At the derived from AMSET without the carriers' screening of phonons (r²SCAN's bands fitted to HSE06's, with spin-orbit coupling), and from the phonons' Boltzmann equation (r²SCAN+rVV10) level, As2SeS2 (space group P21/c) shows an n-type zT_max at 600 K with κ_lat extrapolated from 300 K of 0.44.
At the r²SCAN level, LiZrAlC2 (space group P2/m) shows a computed Eg of 0.00 eV.
According to strained cells' levels (r²SCAN, without spin-orbit coupling), PbHfSe3 (space group Pnma) (temperature: 600, bands: hse06, carriers: electrons, doping: 19) has a conduction-band deformation potential of 1.3 eV.
According to r²SCAN+rVV10, a chalcopyrite BeSiAs2(101) slab has a surface energy σ of 1.22 J m⁻².
At the vdW-DF3-opt2 level, Nb2WTe3S6 (space group Pmc2_1) shows a computed Eg of 0.00 eV.
According to r²SCAN, a Na4Ag2O(101) slab (space group I4/mmm) has a workfunction of 2.48 eV.
According to r²SCAN+U, Ca4Cu5O10 (space group Cmme) has a shear modulus of 45 GPa and an elastic modulus (E) of 119 GPa.
At the Boltzmann equation in PET-MAD, on a structure that the potential relaxed and DFT didn't, with Al's mass set to 58.9 level, GaAlO3 (space group C2/m) (temperature: 300, mass of: Al, mass: 58.9) shows a MLIP-BTE ⟨κl⟩ at 300 K with one element assigned a different mass of 22.64 W/mK, a κL along the highest-κL direction with one element's mass modified (BTE, MLIP, 300 K) of 27.52 W/mK, a smallest eigenvalue of κ_lat (MLIP, phonon BTE, T = 300 K, one element's mass altered) of 17.42 W/mK, a κ_lat anisotropy (max/min) at 300 K from the phonon BTE using an ML potential, with mass substitution on one element of 1.58, an average κL at 300 K without isotope scattering (MLIP, BTE, one element's mass altered) of 22.82 W/mK and a mean frequency-normalised phonon broadening at 300 K from Boltzmann transport using an ML force field with one element's atomic mass artificially changed of 1.07 %.
At the r²SCAN level, Mo5Si2As (space group I4/mcm) shows a magnetic moment of 0.00 μB per atom.
At the Boltzmann equation in r²SCAN+U level, NiPtO3 (space group R3c) (temperature: 300) shows a mean relative phonon linewidth at 300 K (BTE, r2SCAN+U) of 0.71 % and a κC/(κP + κC) at T = 300 K (r2SCAN+U phonon BTE) of 0.48 %.
At the time-dependent r²SCAN level, MoRe3Os4 (space group P-6m2) shows a main EELS peak energy (TDDFT) of 29.3 eV.
According to r²SCANh, β-Ga2Se3 (space group Cc) has a computed Eg of 2.21 eV. Experimentally, it has a band gap of 2.04 eV (β, 77 K, indirect, electroabsorption).
At the r²SCAN level, Ni5Cu2Be5Zn2 (space group P4/mmm) shows a formation energy from the elements of -0.33 eV/atom.
According to r²SCAN, from the Fermi surface, CuAl4 (space group I4/mmm) has an average plasma frequency ωp of 9.25 eV.
According to r²SCAN, an ordered Sr0.75Ca0.25B2O4(010) slab (space group Pba2) has an ionization energy of 6.22 eV.
According to r²SCAN, Zr9O2N4 (space group P-3c1) has an unscreened plasma frequency ωp from the r²SCAN functional of 2.72 eV, a ρ(300 K) for 8 nm × 8 nm wire from r2SCAN of 62.1 μΩ·cm, a r2SCAN electron-phonon resistivity at 77 K in the Ziman approximation of 6.38 μΩ·cm, an electron transport lifetime τtr at 300 K (Drude model, r2SCAN) of 10.4 fs, a relative temperature coefficient of the electron-phonon resistivity, d(ln ρ)/dT, at 300 K of 0.410 % per K and a r2SCAN electrical resistivity anisotropy ratio (max/min) of 1.56.
According to r²SCAN, Ag3GaAl4 (space group R-3m) has a shear modulus of 26 GPa and an elastic modulus (E) of 71 GPa.
According to r²SCAN+U, CrHfSbO6 (space group Pnc2) has a formation energy from the elements of -2.58 eV/atom.
According to r²SCAN, Zn2Be11S12 (space group C2) (temperature: 300) has a κL,c(300 K) from DFT (r2SCAN) + phonon BTE of 4.67 W/mK.
According to DD-r²SCANH with spin-orbit coupling, Cs4GaAlBi4 (space group P21/m) has a bandgap difference (lowest direct − fundamental, DD-r2SCANH) of 0.12 eV.
At the r²SCAN level, WSi2 (space group C222) shows a cell volume per atom of 13.4 A^3/atom. Measurements on WSi2 (I4/mmm) find a volume of 13.48 Å³/atom (diffraction).
According to HSE06, on the structure from r²SCAN, of the electrons alone, at long wavelengths, Ti2RuO6 (space group P4_2/mnm) has a refractive index of 2.659 and a birefringence magnitude of 0.123.
According to r²SCAN+U, CoMoO3(SeO3)·H2O (space group P-1) has a mass per unit volume of 4.26 g cm⁻³ and a formation energy ΔEcp relative to the most competing phases of -11 meV per atom.
According to r²SCAN+rVV10, W2Se3S (space group P3m1) has a formation energy from the elements of -0.68 eV/atom.
According to r²SCAN+rVV10, AgC2N3 (space group P2_1/m) has a cell volume per atom of 13.4 A^3/atom. As measured, AgC2N3 (Pnma) has a volume of 14.53 Å³/atom (diffraction).
According to the Boltzmann equation for a metal (r²SCAN, scaled by Ziman's formula, with PBEsol's spin-orbit correction), Y2NiIr (space group Fm-3m) (spin-orbit: if heavy) has a phonon contribution to the resistivity at 77 K from Ziman's formula with the r2SCAN functional and any spin-orbit coupling (SOC) correction of 1.80 μΩ·cm.
At the r²SCAN level, Ag3SnGe4P6 (space group I-42m) shows a cell volume per atom of 20.7 A^3/atom.
At the r²SCAN+U+rVV10 level, Cs3MnBr5 (space group I4/mcm) (remark: the magnetic order is undecided) shows a magnetic moment of 0.56 μB per atom.
According to Meep, on r²SCAN with the gap of HSE06, TlAsO2 (space group Pbcm) has a wire grid polarizer contrast ratio at 248 nm of 32.2 dB and an optical transmission through the wire-grid polarizer (WGP) at 248 nm of 42 %.
According to a calculation of the electrons' pair interaction (RPA screening on LDA's bands), Ta4WPd3Se (space group P4/nmm) has an electron-electron repulsion parameter μ of 0.20.
According to PBEsol, MgNb6O16 (space group P-1) has a magnetic moment of 0.00 μB per atom.
According to r²SCAN, GaSi2 (space group R-3m) has a formation energy from the elements of 0.10 eV/atom.